First-principles data

We ran HSE06@PBE on cubic rubidium fluorosilicate and found that its calculated band gap is 9.15 eV.
When GaBAs₂ (R3m) is calculated with HSE06@PBE, the calculated band gap is 0.89 eV.
We ran PBE0@PBE on MgSiO3 (R3c) and found that its calculated band gap is 7.74 eV. When MgSiO3 (enstatite, Pbca) is measured, the band gap is 8.8 eV (300 K, normal-incidence specular reflectance).
We ran mBJ on CaBaHf₂O₆ (Amm2) (on the lattice of CaPbHf2O6) and found that its calculated band gap is 5.19 eV.
When cobalt aluminum oxide (Fd-3m) is calculated with LDA (remark: not the ground state), the calculated band gap is 0.32 eV. In experiments on CoAl2O4 (Fd-3m), the band gap is 3.9 eV (powder, nanostructure, diffuse reflectance).
When AlB₃As₄ (Imm2) is calculated with LDA (remark: doubtful: the gap is so narrow that the bands may be crossed or inverted), the calculated band gap is 0.10 eV.
We ran revPBE+D3(BJ) on Sn₂S₃Se (P3m1) and found that its calculated band gap is 0.63 eV.
We ran GW (G0W0@PBE) on KMgSb (P4/nmm) and found that its calculated band gap is 1.82 eV.
We ran revPBE on C₃Si (P6₃mc) and found that its calculated band gap is 2.01 eV.
We ran PBE on Ba₂CdHgS₄ (Pmn2₁) and found that its calculated band gap is 1.46 eV.
When MoIrCoNi (Pmmm) (+4.5% shear strain between [100] and [001]) is calculated with PBEsol, the calculated band gap is 0.00 eV.
When Tl₂TeCl₆ (Fm-3m) (-2% uniaxial strain along [001]) is calculated with GW (G0W0@PBE), the calculated band gap is 3.20 eV.